Formula  Symmetry  Theory  Remark  Result  observed
Mn2CH2  P-3m1  r²SCAN  -  largest local moment 2.21 μB; volume magnetization μ0M 1.60 T; absolute spin polarisation at the Fermi level 26 %; E(lowest non-FM order) − E(FM) 24.7 meV per magnetic atom  -
Na3Mg2MnSe6  C2/m  r²SCAN  the magnetic order is undecided  largest local moment 3.38 μB; volume magnetization μ0M 0.12 T; absolute spin polarisation at the Fermi level 27 %; E(lowest non-FM order) − E(FM) 1 meV per magnetic atom  -
VO2(M1)  P21/c  r2SCAN+U  the magnetic order is undecided  largest local moment 0.82 μB; volume magnetization μ0M 0.39 T; E(lowest non-FM order) − E(FM) 0.0 meV per magnetic atom  -
RaRu2O6  P-31m  r²SCAN  -  largest local moment 1.60 μB; volume magnetization μ0M 0.50 T  -
KMn(CO3)2  P-1  r2SCAN+U  -  largest local moment 3.42 μB; volume magnetization μ0M 0.00 T; E(lowest non-FM order) − E(FM) -9 meV per magnetic atom  -
U2NSe2  Pmmn  r²SCAN  -  largest local moment 2.59 μB; volume magnetization μ0M 0.51 T; absolute spin polarisation at the Fermi level 82 %; E(lowest non-FM order) − E(FM) 13 meV per magnetic atom  -
Na2Ti2Bi2O  I4/mmm  r²SCAN  -  largest local moment 0.58 μB; volume magnetization μ0M 0.00 T; absolute spin polarisation at the Fermi level 0.0 %; E(lowest non-FM order) − E(FM) -24 meV per magnetic atom  -
Cu2PtCl6  C2/m  r2SCAN+rVV10  the magnetic order is undecided  largest local moment 0.57 μB; volume magnetization μ0M 0.00 T; E(lowest non-FM order) − E(FM) -2 meV per magnetic atom  -
ScFe4Al8  I4/mmm  r²SCAN  -  largest local moment 1.92 μB; volume magnetization μ0M 0.42 T; absolute spin polarisation at the Fermi level 44 %; E(lowest non-FM order) − E(FM) 10 meV per magnetic atom  ordered moment = 1.23 μB (single crystal, for Fe, 8 K, single-crystal neutron diffraction)
NaNi2O4  Imma  r2SCAN+U  -  largest local moment 1.05 μB; volume magnetization μ0M 0.16 T; E(lowest non-FM order) − E(FM) 5 meV per magnetic atom  -
Ta3Mn8Al5  P4/mmm  r²SCAN  -  largest local moment 3.25 μB; volume magnetization μ0M 1.06 T; absolute spin polarisation at the Fermi level 12 %; E(lowest non-FM order) − E(FM) 13 meV per magnetic atom  -
CeNi2Cu2Al  Cmmm  r²SCAN  the magnetic order is undecided  largest local moment 0.69 μB; volume magnetization μ0M 0.00 T; absolute spin polarisation at the Fermi level 0.0 %; E(lowest non-FM order) − E(FM) -4 meV per magnetic atom  -
YMnFeO4  C2/m  r²SCAN  -  largest local moment 3.84 μB; volume magnetization μ0M 0.00 T; E(lowest non-FM order) − E(FM) -197 meV per magnetic atom  -
ZrVGe  I4/mmm  r²SCAN  -  largest local moment 1.26 μB; volume magnetization μ0M 0.00 T; absolute spin polarisation at the Fermi level 0.0 %; E(lowest non-FM order) − E(FM) -49 meV per magnetic atom  -
CoMo(OH)6  P21  r2SCAN+U+rVV10  -  largest local moment 2.60 μB; volume magnetization μ0M 0.00 T; E(lowest non-FM order) − E(FM) -4 meV per magnetic atom  -
Co2P4O13  P21/m  r2SCAN+U  -  largest local moment 2.82 μB; volume magnetization μ0M 0.00 T; E(lowest non-FM order) − E(FM) -11 meV per magnetic atom  -
NaCoF4  P1  r2SCAN+U  -  largest local moment 3.11 μB; volume magnetization μ0M 0.20 T; E(lowest non-FM order) − E(FM) -81 meV per magnetic atom  -
Lu2Ni14As3  R32  r²SCAN  -  largest local moment 0.39 μB; volume magnetization μ0M 0.11 T; absolute spin polarisation at the Fermi level 35 %; E(lowest non-FM order) − E(FM) 6 meV per magnetic atom  -
AgMnF5  P-1  r2SCAN+U+rVV10  -  largest local moment 3.22 μB; volume magnetization μ0M 0.38 T; absolute spin polarisation at the Fermi level 100 %; E(lowest non-FM order) − E(FM) 30 meV per magnetic atom  -
CeRh2Si2  I4/mmm  GGA-PBE  -  largest local moment 0.52 μB; volume magnetization μ0M 0.08 T; absolute spin polarisation at the Fermi level 37 %; E(lowest non-FM order) − E(FM) 6 meV per magnetic atom  ordered moment = 1.5 μB (for Ce, elastic neutron scattering)
PbFe2O4  P1  r2SCAN+U  -  largest local moment 3.69 μB; volume magnetization μ0M 0.00 T; E(lowest non-FM order) − E(FM) -300 meV per magnetic atom  -
Sr4CaPtTl2  Fmmm  r²SCAN  -  largest local moment 0.09 μB; volume magnetization μ0M 0.01 T; absolute spin polarisation at the Fermi level 49 %; E(lowest non-FM order) − E(FM) 11 meV per magnetic atom  -
Mn4Ni3Cu3Si2  Amm2  r²SCAN  -  largest local moment 3.93 μB; volume magnetization μ0M 0.00 T; absolute spin polarisation at the Fermi level 0.0 %; E(lowest non-FM order) − E(FM) -127 meV per magnetic atom  -
Fe7Co4Si5  Amm2  GGA-PBE  -  largest local moment 2.69 μB; volume magnetization μ0M 1.06 T; absolute spin polarisation at the Fermi level 84 %; E(lowest non-FM order) − E(FM) 84 meV per magnetic atom  -